First-principles data

| formula | symmetry | system | functional | remark | result | expt. |
|---|---|---|---|---|---|---|
| zinc-blende GaSb(1 1 0) surface | F-43m | t_film = 12.8 Å | PBE0@PBE | - | electron affinity 3.4 eV | electron affinity = 4.06 eV (single crystal, (110) face, photoelectric threshold minus gap) |
| Cu2InO4Sc | C2/m | F_O defect (site 1 of 2), at a (001) biaxial strain of -0.75% (ordered structure's axes), site fraction 1/16 | PBEsol | - | computed largest gap near E_F 0.693 eV; computed energy of the lowest unoccupied state relative to the highest occupied state 0.000 eV | - |
| Lu3O3S3Y | Pm | - | MACE-MPA-0 (machine-learned potential) | - | enthalpy of formation -2.9 eV per atom | - |
| Ni4TiW | C2/m | - | PET-OMat-S (machine-learned potential) | - | G_H 77.08 GPa; aggregate Young's modulus Y (VRH) 205.3 GPa | - |
| Ga2InO6Sc | Cm | - | MACE-MPA-0 (machine-learned potential) | - | enthalpy of formation -2.4 eV per atom | - |
| CaZn2P2 | P-3m1 | (11-20) surface, 6.0 Å film | WC | doubtful: it includes the strain energy of another functional's geometry | surface energy per unit area 0.9 J/m^2 | - |
| CdMgS2 | P3m1 | neutral Cd_Mg defect, 36-atom cell, μ_i = μ_i(pure element) | PBEsol | - | defect formation enthalpy ΔH_f 1.6 eV | - |
| MnCr2O4 | I41md | neutral O vacancy (site 2 of 2), 28-atom cell | PBEsol | - | M_tot per cell 0.000 μ_B; largest local magnetic moment (spin contribution) 4.250 μ_B | - |
| CGe2Si3(11-20) surface | P3m1 | t_film = 7.3 Å | LDA | doubtful: it includes the strain energy of another functional's geometry | surface energy per unit area 0.8 J/m^2 | - |
| CuLi2Sb | F-43m | - | WC | - | computed largest gap near E_F 0.490 eV; computed energy of the lowest unoccupied state relative to the highest occupied state 0.490 eV | - |
| HfN4Zr3 | Pm-3m | Ta_Hf defect, 1 in every 4 substituted | r2SCAN | - | cell length a 4.562 Å; average of the 6 shortest interatomic distances from the doping site 2.312 Å; per-atom volume change ΔV/V_0 -0.478 % | - |
| AuCu5 | - | (001) film, about 13 Å thick ({111} on the underlying cubic axes), with Ni for the outermost Cu | WC | - | magnetization M 0.2 μ_B/atom | - |
| α-Ge(1 1 1) surface | - | 6.5-Å-thick slab passivated with hydrogen | PET-OMat-S (machine-learned potential) | - | E_surf with the bulk solid and H2 molecules as reference states 0.213 J/m^2 | - |
| InO4ScZn(11-20) surface | R3m | t_film = 8.5 Å | PW91 | - | ionization potential 5.3 eV | - |
| L10 FeNi | - | - | PBEsol | - | atomic volume 11 Å³ per atom | volume = 11.49 Å³/atom (diffraction) |
| Al4C2Si | - | (11-20) surface slab, thickness ≈ 7 Å, indices referred to the ordered cell | r2SCAN | - | ionization potential 4.2 eV | - |
| Mg2S3SeZn2 | P3m1 | Br_Se defect, at a (0001) biaxial strain of +1.6% (ordered structure's axes), site fraction 1/4 | AM05 | doubtful: it includes the strain energy of another functional's geometry | energy of substitution 1.5 eV | - |
| HfO4V | Pmc2_1 | - | PW91 | - | DOS near E_F (about ±0.4 eV) 0.212 states/eV per atom; spin polarisation of the electronic states near the Fermi level 79.17 %; largest local magnetic moment (spin contribution) 0.986 μ_B | - |
| Cs2O | Pnnm | (001) surface, 10.5 Å film | r2SCAN+D3(BJ)-ATM | - | electron affinity 0.9 eV | Cs2O (phase not stated): electron affinity = 0.6 eV (layer in Ag-O-Cs photocathode) |
| N8Si3Zr3 | R3 | neutral O_i defect, 28-atom cell, μ_i = μ_i(pure element) | PBE | doubtful: it includes the strain energy of another functional's geometry | defect formation enthalpy ΔH_f -1.2 eV | - |
| Ga2NP | P3m1 | neutral V_P defect (site 1 of 2), 32-atom cell, μ_i = μ_i(pure element) | LDA | doubtful: it includes the strain energy of another functional's geometry | defect formation enthalpy ΔH_f 1.6 eV | - |
| CsCl-type SiRu | Pm-3m | - | MS2 | - | DOS near E_F (about ±0.4 eV) 0.134 states/eV per atom | - |
| HfO8Ti3 | P2/m | Cl_O defect (site 3 of 4), dopant: Cl, 6.25% | revPBE | - | M_tot per cell 1 μ_B; largest local magnetic moment (spin contribution) 0.348 μ_B | - |
| InGa2SbAs2 | P3m1 | (11-20) surface, 6.3 Å film | LDA | - | ionization potential 5.0 eV | - |
| MgSnAs2 | R3m | (11-20) surface, 6.4 Å film | PBEsol | doubtful | DOS near E_F (about ±0.2 eV) 0.282 states/eV per atom | - |
| PdSSe(0 1 0) surface | P2_1/c | t_film = 11.4 Å | PBEsol | - | work function φ 4.8 eV | - |
| N3TaW2(10-10) surface | P-62m | t_film = 12.9 Å | PBEsol | - | mean nearest-neighbour (NN) spacing 2.138 Å; slab thickness d between the centres of the outermost atoms 11.30 Å; shortest interatomic contact 2.035 Å | - |
| 1T-Se2Ti | - | Sc_Ti defect, doped at 1 in 9, biaxially strained by -3.6% in the (0001) plane | GFN1-xTB (tight binding) | doubtful: it relaxed to a cell whose proportions differ from the given one's by over 8% | DOS near E_F (about ±0.4 eV) 0.763 states/eV per atom | - |
| Al3As2Ga2Sb3 | Cm | - | PET-OMAD-S (machine-learned potential) | - | atomic volume 26 Å³ per atom | - |
| PbBr2 | R-3m | sheet, 1 layer | HSE06@PBE | - | computed energy band gap 3.7 eV | bulk PbBr2 (Pnma): optical gap = 3.97 eV (8 K, polarized reflectance) |
| MoN3W2 | P-6m2 | - | LDA | - | DOS near E_F (about ±0.4 eV) 0.510 states/eV per atom | - |
| MgO3Si | C2/m | neutral V_O defect (next to 3 Si), supercell of 30 atoms | PBEsol | - | average outward breathing displacement of the defect's nearest neighbours -0.042 Å; max. displacement of host atoms 0.058 Å | - |